DFT results

| Compound | Space group | System | expt. | Theory | Remark | Result |
|---|---|---|---|---|---|---|
| Zr4RuSi4 | C2/m, monoclinic | - | - | r2SCAN | - | D(E) averaged from about 0.2 eV below to about 0.2 eV above EF 0.430 states/eV per atom |
| Rb3CrTe4 | I-43m, cubic | biaxial ε∥ = -1%, (001) plane | - | MACE-MPA-0 (machine-learned potential) | - | average volume per atom 43.3 Å^3/atom |
| ordered AlP0.25As0.25Sb0.5 | I-42m, tetragonal | - | - | PET-OMat-S (machine-learned potential) | - | lowest Γ-point phonon frequency excluding acoustic modes (imaginary reported as negative) 61.91 cm-1 |
| ordered Cd0.375Zn0.625Se0.5Te0.5 | R3m, rhombohedral | - | - | Stillinger-Weber (force field) | - | average volume per atom 27.2 Å^3/atom |
| Fe2Ru9Cu | P4/mmm, tetragonal | biaxial ε∥ = -1.5%, (001) plane | - | PBEsol | - | average volume per atom 12.5 Å^3/atom |
| PbGe3Te4 | R-3m, rhombohedral | - | - | PBEsol | - | effective mass of electrons 0.07 m_e |
| silver thioarsenate (Ag3AsS4) | Pmn2_1, orthorhombic | - | - | r2SCAN | - | effective mass of electrons 0.17 m_e |
| tetrachlorosilane (SiCl4) | I-43m, cubic | pressurized to 1 GPa | - | LDA | - | calculated Eg^dir 6.001 eV |
| BaGa2In2O7 | R32, rhombohedral | - | - | DD-RSH-CAM | - | calculated band gap 5.01 eV |
| Fe10Ga5Sn | Immm, orthorhombic | - | - | WC | doubtful: it includes the strain energy of another functional's geometry | formation energy from the elements -0.02 eV/atom |
| sulphuryl chloride (SO2Cl2) | Fdd2, orthorhombic | pressurized to 4 GPa | - | HLE17 | doubtful | harmonic mean of the directional hole effective masses 4.956 m_e |
| Ga4Al3Sb2As5 | R3m, rhombohedral | - | - | HSE06 | - | calculated Eg^dir 0.634 eV |
| Lu2Pt | Pnma | - | - | r2SCAN | - | D(E) averaged from about 0.4 eV below to about 0.4 eV above EF 0.820 states/eV per atom |
| antimony(III) sulfide (Sb2S3) | - | two-dimensional (2D) nanosheet, uniaxial strain εxx = -1.6%, x ∥ shortest lattice vector | - | r2SCAN | - | electron affinity (EA) 3.92 eV |
| Ga2Al4N3As3 | P3m1 | - | - | TM | - | calculated band gap 0.00 eV |
| Mn6Te5S | R3 | -0.8% uniaxial strain along [11-20] | - | r2SCAN+rVV10 | - | calculated Eg^dir 1.117 eV |
| Mn4Co2GaSi | P-4m2 | - | - | r2SCAN | doubtful: the run may have ended in a false, metastable or unconverged electronic or spin state | magnetic moment 1.63 Bohr magnetons per atom |
| TiRuFeGe | F-43m, cubic | - | - | PBEsol | doubtful: two programs disagree under PBEsol | refractive index n (λ = 589 nm) 5.232; imaginary part of the refractive index at 193 nm 2.094 |
| W3ZrS7Te | P3m1, trigonal | pressurized to 1 GPa | - | r2SCAN+D3(BJ) | - | unit cell dimension a 3.292 angstrom; c-axis length 24.76 angstrom; density 7.110 g/cm³; average nearest-neighbor distance ⟨dNN⟩ 2.470 angstrom; shortest Zr nearest-neighbour distance 2.506 angstrom; d_max from Zr to its first coordination shell 2.510 angstrom |
| Nb3Mo3PbGe | R3, rhombohedral | - | - | vdW-DF3-opt1 | - | D(E) averaged from about 0.2 eV below to about 0.2 eV above EF 0.453 states/eV per atom |
| Nb5MnRh4 | P4/mmm, tetragonal | - | - | HSE06 | - | formation energy from the elements -0.29 eV/atom |
| ZrV3Co4Ge4 | Pm | - | - | AM05 | doubtful: it includes the strain energy of another functional's geometry | formation energy from the elements -0.47 eV/atom |
| body-centered cubic niobium metal | - | +1.6% (110) biaxial strain, out-of-plane dimension fixed | - | AM05 | - | D(E) averaged from about 0.2 eV below to about 0.2 eV above EF 1.611 states/eV per atom; mean Fermi velocity ⟨vF⟩ 5.309 10⁵ m/s |
| anti-rutile dititanium nitride | - | biaxial ε∥ = -1.2%, (100) plane | - | HSE06 | - | calculated band gap 0.00 eV |
| TaCu3 | P6_3/mmc, hexagonal | - | - | SevenNet-0 (machine-learned potential) | without LO-TO splitting | maximum zone-center phonon frequency (no LO-TO splitting) 208 cm-1 |
| Ta7Cu6 | R-3m, rhombohedral | biaxial ε∥ = +1%, (0001) plane | - | PBEsol | - | D(E) averaged from about 0.4 eV below to about 0.4 eV above EF 0.776 states/eV per atom; total energy per atom referenced to zero strain 3.113 meV atom⁻¹; average in-plane stress (tensile positive) 3.594 GPa |
| zirconium triselenide (ZrSe3) | Cmcm, orthorhombic | pressurized to 4.5 GPa | ZrSe3 (P21/m) at ambient pressure: band gap 1.1 eV (single crystal, 295 K, optical absorption) | HSE06+D3(BJ) | doubtful | calculated band gap 0.48 eV |
| Ag2CdSnSe3Te | Cm, monoclinic | - | - | PBEsol | - | K0 50 GPa |
| Ni3AuCu2 | P6/mmm | - | - | LDA+SOC | - | D(E) averaged from about 0.2 eV below to about 0.2 eV above EF 1.127 states/eV per atom; maximum atom-resolved spin moment 0.286 μ_B; maximum magnitude of the site-projected orbital moment 0.027 μ_B |
| Bi2RuAlO6 | R-3, rhombohedral | biaxial ε∥ = +1.5%, (0001) plane | - | PBEsol | - | average volume per atom 11.7 Å^3/atom |
| HfWO4 | I41md | on the lattice of IrWO4 | - | PBEsol | - | D(E) averaged from about 0.4 eV below to about 0.4 eV above EF 0.354 states/eV per atom |
| Hf4ZrRh | P4/mmm, tetragonal | uniaxially strained by -0.5% along [001] | - | r2SCAN | - | average volume per atom 20.6 Å^3/atom |